We ran hybrid DFT (HSE06) on O9Pb3Sc4 (R-3) and found that its mass per unit volume is 7.099 g/cm^3, its nearest-neighbor distance averaged over all atoms is 2.164 Å, its cell length a is 5.716 Å, its length of lattice vector c is 23.45 Å and its mean distance between the Pb site and its first-shell neighbors is 2.789 Å.

When Cd2O4V (C2/m) is calculated with hybrid DFT (HSE06), the mass per unit volume is 6.103 g/cm^3, the nearest-neighbor distance averaged over all atoms is 1.965 Å, the cell length a is 12.00 Å, the length of lattice vector b is 3.172 Å, the length of lattice vector c is 5.302 Å and the conventional-cell β is 113.6 deg.

We ran PET-OMat-S (machine-learned potential) on Fe2AgAl3 (P4/mmm) and found that its volume is 13.4 Å^3/atom.

When Au2Sn (I4/mcm) is calculated with DFT-PBEsol, the mass per unit volume is 13.60 g/cm^3, the nearest-neighbor distance averaged over all atoms is 2.788 Å, the cell length a is 5.462 Å, the length of lattice vector c is 8.393 Å and the average distance from the Sn site to its 8 nearest neighbors is 2.907 Å.

We ran DFT (LDA) on AsBa2O6Ta (Fm-3m) and found that its hole conductivity effective mass (directional harmonic mean) is 0.335 m₀.

When K6O2S (P-31m) (at 3 GPa) is calculated with DFT-PBEsol, the lowest optical-branch frequency at the BZ center (negative for an imaginary mode) is -52.61 cm^-1.

When Br2Cl4MoRb2 (I4/mmm) is calculated with DFT-PBEsol, the net magnetic moment μ is 0.22 μ_B/atom.

We ran DFT (r2SCAN) on F6NiPt (R-3) and found that its highest spin moment of any atom is 1.735 Bohr magnetons.

We ran DFT-PBEsol on AuBr2Cs2IRb2 (Cmmm) and found that its formation enthalpy is -1.36 eV/atom.

When O6Ru2Sr (P-31m) (-1.5% biaxial strain in the (0001) plane) is calculated with DFT (r2SCAN) (remark: without LO-TO splitting), the maximum zone-center phonon frequency (no LO-TO splitting) is 658 cm^-1. When unstrained O6Ru2Sr (layered hexagonal, Ru honeycomb, P-31m) is measured, the highest zone-centre phonon is 632.5 cm⁻¹ (powder, 300 K, polarized Raman).

When Al2GaP2Sb (I-4m2) is calculated with PET-MAD-S 1.6 (machine-learned potential) (remark: without LO-TO splitting), the maximum zone-center phonon frequency (no LO-TO splitting) is 409 cm^-1.

When CuMgNiZn (F-43m) (at 2.5 GPa) is calculated with DFT-PBEsol, the electronic density of states near the Fermi level (within about 0.2 eV) is 0.404 states/eV per atom and the mean Fermi speed is 8.012 10⁵ m/s.